Calculated properties

formula, space group, system, method, result, lab value
manganese disulphide, Fd-3m, -, LDA, volume per atom 16.4 Å3/atom, MnS2 (Pa-3): volume 18.76 Å³/atom (diffraction)
CsCaI2Br, Pmmm, +2% biaxial strain parallel to (001), LDA, theoretical E_gap 3.31 eV, -
macedonite (lead(II) titanate), -, "(001)-plane biaxial strain: +2%, cell clamped out of plane", SCAN, "theoretical direct gap E_g,dir 2.574 eV", -
TiMoSe3Te, P3m1, -, LDA, theoretical E_gap 0.00 eV, -